Simulation summary

[MACE-MPA-0 (machine-learned potential)] monoclinic LaScTa₂O₈ [Cm, monoclinic]: E_f = -3.33 eV per atom
[HSE06] 4H-SnS2 [P63mc], sheet, 1 layer: VBM depth below vacuum = 7.38 eV; vs observed: SnS2 (P-3m1): ionisation energy = 6.44 eV (single crystal, 300 K, slight surface contamination, possible band bending, XPS)
[PET-OMAD-S (machine-learned potential)] tetragonal Hf₂CN [P4/mmm, tetragonal]: volume = 11.8 Å³ per atom
[PBEsol] Mg2Pt3O8 [R-3m]: E_f = -1.29 eV per atom
[PET-OMat-S (machine-learned potential)] hexagonal Sc₃Cd [P6₃/mmc, hexagonal], (0001) facet, d_slab = 10.4 Å: surface formation energy = 1.10 J m-2
[PW91] orthorhombic Ta₂O₅ [Cmmm, orthorhombic] (remark: doubtful: it includes the strain energy of another functional's geometry): E_f = -2.93 eV per atom; vs observed: Ta2O5 (β, orthorhombic): formation enthalpy = -2047.3 kJ/mol
[r²SCAN] Ge3N4 [I-43d]: empirical Vickers hardness estimate = 16.91 GPa, polycrystalline P-wave velocity = 7.851 km s⁻¹, v_t (polycrystal) = 4.405 km s⁻¹, elastic Debye temperature θ_D = 651.2 K; vs observed: Ge3N4 (Fd-3m): Vickers hardness = 25 GPa (load 5 N)
[PBE] Ti2MnCo [Fm-3m], W substituting for Ti, 1 in 16: mean density of states in a window of roughly ±0.4 eV centred on E_F = 0.601 states/eV per atom, degree of spin polarisation around E_F = 19.68 %, highest spin magnetic moment among all atomic sites = 0.390 Bohr magnetons